DFT results

C16H18 in C2/c | r²SCAN+rVV10 | mean atomic volume 8 Å³/atom; vs observed: volume = 8.36 Å³/atom (123 K, diffraction)